First-principles data

Calculations on ordered InSe$_{0.5}$S$_{0.5}$ (space group Pmn2$_1$) with SevenNet-0 (machine-learned potential) (remark: without LO-TO splitting) yield a highest phonon wavenumber at q = 0 (without LO–TO splitting) of 264 cm^-1.

With PBEsol, we obtain for InCsS$_2$ (space group I4/mcm) a heat of formation of -0.95 eV atom⁻¹.

Calculations on tetrataenite (NiFe) (uniaxial strain ∥ [110]: -3%) with EAM (force field) yield a lowest zone-center optical phonon frequency (negative if imaginary) of 313.9 cm^-1.

Calculations on SnCu$_2$S$_3$ (space group Cm) (uniaxial strain ∥ [100]: +2%) with PBEsol yield a DOS within ~0.4 eV of E$_F$ of 0.352 states/eV per atom, a strain energy per atom of 1.313 meV per atom and a uniaxial stress (+ tensile, − compressive) of 1.075 GPa.

Calculations on CaLi$_2$SiO$_4$ (space group I$\bar{4}$2m) (at a pressure of 10 GPa) with PET-MAD-S 1.6 (machine-learned potential) yield a volume of 9.4 Å3/atom. In the lab, CaLi2SiO4 (I-42m) at ambient pressure shows a volume of 10.33 Å³/atom (diffraction).

Calculations on CoNiF4 (space group Cmmm) with PBE0 yield a highest spin moment of any atom of 2.781 μB.

Calculations on Co (space group Fm$\bar{3}$m) with LAK yield a calculated bandgap energy of 0.00 eV. Measurements on it find a band gap of 0 eV (A1, metallic, no gap).

With PBE, we obtain for CoPtOSe (space group R3m) (uniaxial strain ∥ [11$\bar{2}$0]: -1.5%) a volume of 14.1 Å3/atom.